{"compound": "orthorhombic Ni₄InGaAl₂", "space_group": "Pmmm", "method": "PET-OMat-S (machine-learned potential)", "volume [Å³/atom]": 13.0}
{"compound": "rhombohedral ordered CdSe₀.₅Te₀.₅", "space_group": "R3m", "system": "under biaxial strain of -1% in the (0001) plane", "method": "PBE", "volume [Å³/atom]": 32.5}
{"compound": "monoclinic PdAuSn₆Bi₂", "space_group": "P2", "system": "under biaxial strain of -1.2% in the (100) plane", "method": "PBEsol", "volume [Å³/atom]": 25.0}
{"compound": "YSbTe4", "space_group": "P-6m2", "method": "PBEsol", "volume [Å³/atom]": 32.0}
{"compound": "ZrTiO4", "space_group": "R-3m", "system": "at 3 GPa", "method": "PET-OMAD-S (machine-learned potential)", "volume [Å³/atom]": 9.8}
{"compound": "orthorhombic Sr₅Ni₁₇Ge₈", "space_group": "Amm2", "method": "PBE", "volume [Å³/atom]": 16.0}
{"compound": "SiGe", "space_group": "P-6m2", "system": "-1.5% biaxial strain in the (10-10) plane", "method": "PET-OMat-S (machine-learned potential)", "volume [Å³/atom]": 21.5}
{"compound": "Li2Ga", "space_group": "P-62m", "method": "LDA", "volume [Å³/atom]": 14.8, "lab value": "Li2Ga (Cmcm): volume 15.83 Å³/atom (diffraction)"}
{"compound": "tetragonal Pt₃Ni₃As₂", "space_group": "P4̄m2", "method": "vdW-DF-C09", "volume [Å³/atom]": 13.6}
{"compound": "trigonal InGaNSb", "space_group": "P3m1", "system": "under biaxial strain of -1% in the (0001) plane", "method": "PET-OMat-S (machine-learned potential)", "volume [Å³/atom]": 22.1}
{"compound": "monoclinic SnGe₃Se₃Te", "space_group": "Pm", "system": "uniaxial strain ∥ [010]: +1.5%", "method": "rev-vdW-DF2", "volume [Å³/atom]": 25.8}
{"compound": "CuPt-ordered In₀.₅Ga₀.₅Sb", "method": "PBEsol", "volume [Å³/atom]": 31.6}